* tetragonal silver thiogallate: SevenNet-l3i5 (machine-learned potential) mean atomic volume 22 Å³ per atom [experiment: volume = 21.15 Å³/atom (diffraction)]
* MgPtNiAl in F-43m: HISS calculated energy gap 0.0 eV
* Mg$_2$AuAg in #123: LDA (ρλ)_c 9.310 10⁻¹⁶ Ω m²
* Cd$_4$S$_3$Se in #139, under uniaxial strain of +1% in the [100] direction: LDA mean density of states in a window of roughly ±0.2 eV centred on E$_F$ 0.230 states/eV per atom
* TaRuBi in #216: PBEsol mean atomic volume 20 Å³ per atom
* NiSnGe in #216: PBEsol calculated energy gap 0.0 eV
* Ca3GaO in Pm-3m, +1.6% biaxial strain in the (001) plane, other dimensions held: HSE06 (remark: without LO-TO splitting) top zone-centre optical mode 291 1/cm
* monoclinic silver carbonate, under 8 GPa: PBEsol G$_{VRH}$ 24.46 GPa, isotropic Young's modulus in the Voigt–Reuss–Hill (VRH) scheme 68.61 GPa, polycrystalline Poisson's ratio ν (Hill average) 0.403, polycrystalline longitudinal elastic wave velocity v$_l$ 4.657 km/s, polycrystalline shear wave velocity 1.880 km/s
* HfTaGa in #46: MACE-MPA-0 (machine-learned potential) wavenumber of the lowest-lying optical phonon at the Brillouin zone centre (negative if imaginary) 52.78 1/cm
* bismuth tantalate (BiTaO$_4$) in #141: MS1 heat of formation -2.1 eV per atom
* Sc$_3$NbO in #221: r²SCAN mean density of states in a window of roughly ±0.2 eV centred on E$_F$ 1.183 states/eV per atom, Drude plasma energy ħω_p averaged over directions 3.709 eV, product of resistivity and electron mean free path, averaged over directions 9.953 10⁻¹⁶ Ω m²
* PbGeSi in #12: PBEsol incompressibility 54 GPa